Calculated properties

MgHg2ZnTe2S2 (Fmm2, No. 42)
functional: HSE06 hybrid DFT
theoretical band gap: 0.94 eV

Ga2AlP2As (P-3m1)
functional: r2SCAN meta-GGA
remark: without LO-TO splitting
maximum zone-center phonon frequency (no LO-TO splitting): 283 cm-1

LaSc2Cu (P4mm, No. 99)
functional: DFT-LDA
enthalpy of formation: -0.02 eV per atom

Ta3In (P4/mmm), +0.8% uniaxial strain along [001]
functional: r2SCAN meta-GGA
V/N: 18.8 Å3/atom

BaSrSn2Se4 (P2/m, No. 10)
functional: OFR2
remark: doubtful
harmonic mean of the directional hole effective masses: 0.316 m_0

K2Zn2STe2 (C2/m)
functional: r2SCAN meta-GGA
one-third of the trace of the high-frequency dielectric tensor: 5.247
orientationally averaged refractive index in the long-wavelength limit: 2.291

tin(II) sulfide (SnS) (Pnma, No. 62)
functional: GGA-PBEsol
V/N: 23.4 Å3/atom
measured: volume = 24.19 Å³/atom (diffraction)

MgGa2TeSe3 (P1)
functional: MS1
harmonic mean of the directional hole effective masses: 0.440 m_0
mixing energy relative to MgGa2Te4 and MgGa2Se4 in the I-4 structure: 9.434 meV atom⁻¹